PET-OMat-S (machine-learned potential) run on KLaSe₆Ti₂ (No. 123) finished: frequency of the lowest Γ-point optical mode (negative values denote imaginary frequencies) = -146.5 cm-1
DFT (PBE) run on N₃Sc₂Y (No. 164), ε_[11̄00] = +1.6%, uniaxial (remark: without LO-TO splitting) finished: highest optical phonon frequency at Γ = 595 cm-1
hybrid DFT (HSE06) run on KRb3Ni2O4 (Amm2), -1.2% biaxial strain in the (001) plane finished: highest spin moment of any atom = 1.414 μ_B
DFT (PBE) run on tetragonal dimanganese antimonide (No. 129) finished: DOS within ~0.4 eV of E_F = 0.858 states/eV per atom, highest spin moment of any atom = 3.320 μ_B; vs experimental value: ordered moment 2.13 μB (single crystal, for Mn, single-crystal neutron diffraction extrapolated to 0 K)
PBE+D3(BJ) run on Se (Pm-3m) finished: DOS within ~0.2 eV of E_F = 0.486 states/eV per atom, avg. Fermi velocity v_F = 16.07 10⁵ m/s, energy difference ΔE with respect to the P3121 phase = 102.1 meV/atom
PBE+D3(BJ) run on cadmium chloride (No. 115) finished: calculated E_g (direct) = 2.950 eV; vs experimental value: CdCl2 (R-3m): band gap 6.4 eV (single crystal, near-normal-incidence reflectance)
PET-MAD-S 1.6 (machine-learned potential) run on Tl4PbTe3 (I4/mcm), +0.75% biaxial strain in the (001) plane finished: strain-induced change in total energy = 0.612 meV/atom, average in-plane normal stress (+ tensile, − compressive) = 0.385 GPa
DFT (PBE) run on L10 NiFe (P4/mmm) finished: net magnetization = 1.62 Bohr magnetons per atom; vs experimental value: Fe0.5Ni0.5 (alloy, Fm-3m): saturation moment per atom 1.56 μB (single crystal, 300 K, disordered, volume magnetization)
DFT (PBEsol) run on GST124, 2D sheet finished: mean nearest-neighbour distance = 2.966 Å, height difference Δz between the highest and lowest atoms = 10.75 Å, a = 4.221 Å, average distance from the Sb site to its 6 nearest neighbors = 3.061 Å
HSE06@PBE run on AlBNP (No. 187), uniaxial [112̄0] strain of +2%, laterally clamped finished: calculated E_gap = 0.47 eV
DFT (PBEsol) run on wurtzite gallium phosphide finished: calculated E_g (direct) = 1.285 eV; vs experimental value: GaP (P63mc): band gap 2.19 eV (nanostructure, film, 10 K, photoluminescence excitation)
MACE-MPA-0+D3(BJ) (machine-learned potential) run on Fe2P-type barium iodide finished: energy difference ΔE with respect to the Pnma phase = 6.78 meV/atom
DFT (PBEsol) run on Co3Fe (C2/m) finished: d_min(Co–first shell) = 2.434 Å, longest Co–neighbour distance in the first coordination sphere = 2.494 Å
PBE+D3(BJ) run on HfS3 (P21/m), +3% biaxial strain in the (001) plane (remark: doubtful) finished: ε_s = 11.1
PBE+D3(BJ) run on LaLuO3 (P3m1) finished: electron effective mass m* = 1.63 mₑ
DFT (LDA) run on Fe₂Ni (No. 164), +2% (0001) biaxial strain finished: net magnetization = 1.95 Bohr magnetons per atom